First-principles data

LaInF6 (space group Fm-3m) was studied in r2SCAN (remark: without LO-TO splitting), where its maximum zone-center phonon frequency (no LO-TO splitting) equals 591 1/cm. Within HSE06, D022 Pd3In (uniaxially strained by +2.25% along [110]) (remark: without LO-TO splitting) is found to have a maximum zone-center phonon frequency (no LO-TO splitting) of 198 1/cm. Within HSE06, Sc3Se2S2 (space group C2/m) (remark: without LO-TO splitting) is found to have a maximum zone-center phonon frequency (no LO-TO splitting) of 322 1/cm. Within PET-OMat-S (machine-learned potential), C2 Cd1 P1 Ti4 (space group P-6m2, hexagonal) (remark: without LO-TO splitting) is found to have a maximum zone-center phonon frequency (no LO-TO splitting) of 593 1/cm. Within MACE-MPA-0 (machine-learned potential), Au1 Eu1 Mg2 (space group Cmcm, orthorhombic) (remark: without LO-TO splitting) is found to have a maximum zone-center phonon frequency (no LO-TO splitting) of 223 1/cm. Ag2 Au1 Ca3 Pt3 Sr3 (space group C2, monoclinic) was studied in PET-OMat-S (machine-learned potential) (remark: without LO-TO splitting), where its maximum zone-center phonon frequency (no LO-TO splitting) equals 178 1/cm. Within PBEsol, Au1 C1 Zr2 (space group R-3m, rhombohedral) (remark: without LO-TO splitting) is found to have a maximum zone-center phonon frequency (no LO-TO splitting) of 539 1/cm. Within r2SCAN, Mg1 Rh1 Zr2 (space group P4mm, tetragonal) (under 3 GPa pressure) (remark: without LO-TO splitting) is found to have a maximum zone-center phonon frequency (no LO-TO splitting) of 298 1/cm. In2PdNi (space group P4/mmm) (+6.75% shear strain between [001] and [100]) was studied in PET-OMat-S (machine-learned potential) (remark: without LO-TO splitting), where its maximum zone-center phonon frequency (no LO-TO splitting) equals 198 1/cm. AuNO2F6 (space group P2/m) was studied in SevenNet-0+D3(BJ) (machine-learned potential) (remark: without LO-TO splitting), where its maximum zone-center phonon frequency (no LO-TO splitting) equals 2460 1/cm. Within PBEsol, P1 Rb1 Zn1 (space group P4/nmm, tetragonal) (remark: without LO-TO splitting) is found to have a maximum zone-center phonon frequency (no LO-TO splitting) of 274 1/cm. Within PBEsol, In1 P1 (space group P-6m2, hexagonal) (remark: without LO-TO splitting) is found to have a maximum zone-center phonon frequency (no LO-TO splitting) of 196 1/cm. As measured, In1 P1 (zinc blende, F-43m) has a highest zone-centre phonon of 305 cm⁻¹ (single crystal, 300 K, Raman scattering). Sr2SbBr (space group R-3m) was studied in PBEsol (remark: without LO-TO splitting), where its maximum zone-center phonon frequency (no LO-TO splitting) equals 137 1/cm. Within r2SCAN, Mo2 Nb5 V1 (space group C2, monoclinic) (uniaxial ε_[100] = -4.5%, ε_⊥ = 0) (remark: without LO-TO splitting) is found to have a maximum zone-center phonon frequency (no LO-TO splitting) of 270 1/cm. Within MACE-MPA-0 (machine-learned potential), RuCuO3 (space group Pmmm) (remark: without LO-TO splitting) is found to have a maximum zone-center phonon frequency (no LO-TO splitting) of 885 1/cm. chalcopyrite CuGaTe2 (space group I-42d, tetragonal) (uniaxial ε_[001] = +1.5%, ε_⊥ = 0) was studied in MACE-MPA-0 (machine-learned potential) (remark: without LO-TO splitting), where its maximum zone-center phonon frequency (no LO-TO splitting) equals 188 1/cm.